In<sub>4</sub>AlAs<sub>5</sub> (I-4m2) (on the lattice of In4AlP5) was studied in hybrid DFT (HSE06), where its theoretical VBM–CBM gap equals 1.40 eV.

Ag<sub>3</sub>VS<sub>3</sub>Se (R3m) was studied in rMS-RPBEl, where its theoretical VBM–CBM gap equals 0.85 eV.

BaVF<sub>6</sub> (R-3m) was studied in AM05+SOC, where its theoretical VBM–CBM gap equals 0.00 eV.

dizirconium carbide (R-3m) was studied in mBEEF, where its theoretical VBM–CBM gap equals 0.00 eV.

InAl2N3 (P-3m1) (+3% uniaxial strain along [1-100], other dimensions held) was studied in B3LYP, where its theoretical VBM–CBM gap equals 3.80 eV.

Within hybrid DFT (HSE06), Hf<sub>8</sub>Fe<sub>3</sub>Ni (P422) is found to have a theoretical VBM–CBM gap of 0.00 eV.

Within HISS+SOC, ScAgS<sub>2</sub> (R-3m) is found to have a theoretical VBM–CBM gap of 2.89 eV.

Within DFT (PBEsol), Ag<sub>3</sub>Si<sub>2</sub> (R-3m) (on the lattice of Cu3Si2) is found to have a theoretical VBM–CBM gap of 0.00 eV.

Measurements on BaO (cubic, Fm-3m) find a band gap of 3.8 eV (300 K). Within GW (G₀W₀@HSE06), BaO (P42/mnm) is found to have a theoretical VBM–CBM gap of 2.99 eV.

CdGa<sub>4</sub>P<sub>4</sub>Se (R3m) was studied in M08-HX, where its theoretical VBM–CBM gap equals 4.23 eV.

Within HSEsol, Al<sub>8</sub>P<sub>7</sub>As (P3m1) (on the lattice of Ga8P7As) is found to have a theoretical VBM–CBM gap of 2.26 eV.

Within SCAN0, YSc<sub>6</sub>GaN<sub>8</sub> (Cmmm) is found to have a theoretical VBM–CBM gap of 2.24 eV.

Within DFT (r2SCAN), Sc<sub>2</sub>ZrIn (P4/mmm) (-2% biaxial strain in the (001) plane) is found to have a theoretical VBM–CBM gap of 0.00 eV.

Within PBEsol+D3(BJ), InAlSSe (Pm) is found to have a theoretical VBM–CBM gap of 1.20 eV.

Cs<sub>3</sub>RbBr<sub>4</sub> (Cmmm) was studied in DFT (LDA), where its theoretical VBM–CBM gap equals 3.89 eV.

Measurements on unstrained ZnTe (F-43m) find a band gap of 2.3 eV (300 K). Within HSEsol, ZnTe (F-43m) (+4.5% shear strain between [001] and [110]) is found to have a theoretical VBM–CBM gap of 1.93 eV.

Nb<sub>3</sub>Mo<sub>3</sub>NiAl (Pmm2) was studied in HISS, where its theoretical VBM–CBM gap equals 0.00 eV.

Within DFT (LDA), Zr3TiN4O2 (Cm) is found to have a theoretical VBM–CBM gap of 1.33 eV.

Within HSE12s, Lu3Pd6Ag2Au (C2/m) is found to have a theoretical VBM–CBM gap of 0.00 eV.

In the lab, Cd0.25Zn0.75S (alloy, P63mc) shows a band gap of 3.2 eV (film, optical absorption). CdZn<sub>3</sub>S<sub>4</sub> (Amm2) (+0.8% biaxial strain in the (001) plane) was studied in B3LYP, where its theoretical VBM–CBM gap equals 3.11 eV.

Within mBEEF, Hf<sub>3</sub>Co<sub>6</sub>Al<sub>2</sub>In (Immm) is found to have a theoretical VBM–CBM gap of 0.00 eV.

Within DFT (LDA), ditin trioxide (R-3) (+2.4% biaxial strain in the (0001) plane, other dimensions held) is found to have a theoretical VBM–CBM gap of 2.39 eV.

Within rVV10, Hf<sub>2</sub>GeS<sub>4</sub>Se<sub>2</sub> (Cm) (-0.5% uniaxial strain along [010]) (remark: doubtful: the gap is so narrow that the bands may be crossed or inverted) is found to have a theoretical VBM–CBM gap of 0.14 eV.

Measurements on unstrained HfO2 (monoclinic, P21/c) find a band gap of 6.0 eV (approximate). Within DFT (PBEsol), monoclinic hafnium(IV) oxide (P2<sub>1</sub>/c) (-2.4% uniaxial strain along [100]) is found to have a theoretical VBM–CBM gap of 4.02 eV.